monoclinic C2H6Hg2O6S2 in C2/c, under 3 GPa pressure by HSEsol+SOC (remark: doubtful) => mh* (harmonic average over directions) 1.365 m_e
tetragonal CoNi2Pb in P4/mmm by v2-sregTM => net spin moment 0.31 μB/atom
P in R-3m by LDA => volume per atom 21.9 Å³ per atom; vs experiment: P (Cmce): volume = 19.03 Å³/atom (293 K, diffraction)
triclinic C6H6N2O2Te in P-1, under 0.5 GPa pressure by rVV10 (remark: doubtful) => mh* (harmonic average over directions) 2.039 m_e